Computed values

[PBE] ScRhPd6 (Fm-3m): formation energy = -0.4 eV per atom
[r2SCAN] CdTi (Pm3̄m), no spin: formation energy = 0.1 eV per atom
[r2SCAN] CdCO₃ (R32): volume = 12 Å³ per atom [observed: CdCO3 (R-3c): volume 11.39 Å³/atom (diffraction)]
[r²SCAN+U] NiCuF₆ (P2₁/c): theoretical band gap = 0.4 eV
[r2SCAN] Gd₃CNH₂ (R3m): formation energy = -0.9 eV per atom
[r2SCAN] CuEuSi (Pnma): shear modulus = 46 GPa, Young's modulus = 112 GPa
[r2SCAN] stannite InMn₂CuSe₄: formation energy = -0.7 eV per atom
[r2SCAN] Y4Pt7Ga6 (Im-3m): shear modulus = 80 GPa, Young's modulus = 200 GPa